Q: What does GFN1-xTB (tight binding) give for ordered Si0.5Ge0.1Sn0.4 (space group R3m) (remark: without LO-TO splitting)?
A: The highest phonon wavenumber at q = 0 (without LO–TO splitting) is 481 1/cm.

Task: estimate the PBEsol+D3(BJ) result for NaCl-type CdS (+1% uniaxial strain parallel to [111]) (remark: doubtful: the gap is so narrow that the bands may be crossed or inverted).
Answer: calculated smallest valence-to-conduction band gap at the same k-point 2.046 eV
As measured, unstrained CdS (wurtzite, P63mc) has a band gap of 2.45 eV.

Task: estimate the PBEsol result for LiPbNO (space group R3m).
Answer: heat of formation -0.45 eV/atom

Q: What does PBEsol give for Ag3Au2Zn (space group P4/mmm) (in the unit cell of Mg3Au2Zn)?
A: The ρλ figure of merit for c-axis transport is 10.16 10⁻¹⁶ Ω m².

Task: estimate the PET-MAD-S 1.6 (machine-learned potential) result for Ga2At3 (space group I4_1/amd) (-0.75% biaxial strain parallel to (110)).
Answer: lowest optical phonon frequency at Γ (imaginary shown as negative) -37.55 1/cm

Q: What does HSE06 give for CsZnSbBr6 (space group P312)?
A: The calculated E_gap is 3.73 eV.

Q: What does HSE06+D3 give for ordered GaTe0.5Se0.5 (space group P-6m2)?
A: The calculated E_gap is 1.02 eV.
Experimentally, GaTe0.5Se0.5 (alloy, monoclinic, C2/m) has a band gap of 1.8 eV (nanostructure, photoluminescence).

Task: estimate the HSE06+D3(BJ) result for Sb2Se2Te (space group R3m).
Answer: calculated smallest valence-to-conduction band gap at the same k-point 0.447 eV

Task: estimate the HSE06 result for Zr2N (space group P-31m).
Answer: D(E) averaged from about 0.2 eV below to about 0.2 eV above E_F 0.594 states/eV per atom

Q: What does PBEsol give for Hf5Pt3 (space group P-4m2) (in the unit cell of Ti5Pt3)?
A: The lowest optical phonon frequency at Γ (imaginary shown as negative) is 99.37 1/cm.

Task: estimate the r2SCAN result for Ba4N2Se (space group Cmcm).
Answer: density 5.424 g cm⁻³, mean distance to the closest neighbouring atom 2.741 Å, length of lattice vector a 4.291 Å, lattice parameter b 13.77 Å, c 13.60 Å and average distance from the Ba site to the atoms in its nearest-neighbour shell 2.835 Å

Task: estimate the PBEsol result for Al3BN2P2 (space group P-4m2) (remark: without LO-TO splitting).
Answer: highest phonon wavenumber at q = 0 (without LO–TO splitting) 716 1/cm

Task: estimate the PBEsol result for Ti2Ru3AgAl2 (space group P4/mmm).
Answer: K_0 190 GPa

Q: What does r2SCAN give for KLiMgTe2 (space group I-4m2)?
A: The heat of formation is -1.22 eV/atom.

Task: estimate the HSE06+D3(BJ) result for ZrSn2S4Se2 (space group Cm).
Answer: heat of formation -0.92 eV/atom

Q: What does PBEsol give for Pd2Au2Zn (space group I4/mmm)?
A: The elastic constant C33 is 206.2 GPa, the elastic constant C44 is 76.77 GPa, the direction-averaged Drude plasma frequency is 6.823 eV, the unscreened plasma energy in the basal plane is 6.852 eV, the bare c-axis plasma frequency ω_p,c is 6.763 eV and the (ρλ)_avg over directions is 10.87 10⁻¹⁶ Ω m².

Q: What does MACE-MPA-0 (machine-learned potential) give for Ag10PtAu (space group Fmmm) (+1.5% biaxial strain parallel to (100)) (remark: without LO-TO splitting)?
A: The highest phonon wavenumber at q = 0 (without LO–TO splitting) is 150 1/cm.

Task: estimate the r2SCAN result for Y3ScCu4 (space group P4/mmm) (on the lattice of Y3ScIr4).
Answer: calculated E_gap 0.00 eV

Q: What does rev-vdW-DF2 give for chalcopyrite CuInSe2 (space group I-42d)?
A: The volume is 25.0 Å^3/atom.
As measured, it has a volume of 24.26 Å³/atom (diffraction).

Q: What does PBEsol give for Ga2SeTe2 (space group Cc) (-0.5% biaxial strain in the (010) plane)?
A: The volume is 28.7 Å^3/atom.

Q: What does HSE12 give for Cu4SnGeS6 (space group Cm)?
A: The calculated E_gap is 1.08 eV.

Task: estimate the r2SCAN result for TiAgZn (space group P-6m2).
Answer: density 7.719 g cm⁻³, mean distance to the closest neighbouring atom 2.636 Å, length of lattice vector a 4.488 Å, c 2.727 Å and mean distance between the titanium site and the 14 closest atoms 2.899 Å

Q: What does SevenNet-l3i5 (machine-learned potential) give for TiTaRuAl5 (space group P4/mmm)?
A: The volume is 15.4 Å^3/atom.

Task: estimate the LDA result for WMoIrAl (space group Pmmm).
Answer: volume 14.5 Å^3/atom